crystal & symmetry & measured & functional & volume [Å³ per atom] \\
\hline
As2 O3 Pr2 Sc2 & I4/mmm & - & r²SCAN & 19 \\
Na1 Sb1 & P4/mmm & Na1 Sb1 (P21/c): volume 29.80 Å³/atom (diffraction) & r²SCAN+rVV10 & 25 \\
Cu2 Ir1 Pt4 Rh2 & I4/mmm & - & r²SCAN+rVV10 & 14 \\
Rh2 Tc1 W1 & P4/mmm & - & r²SCAN & 14 \\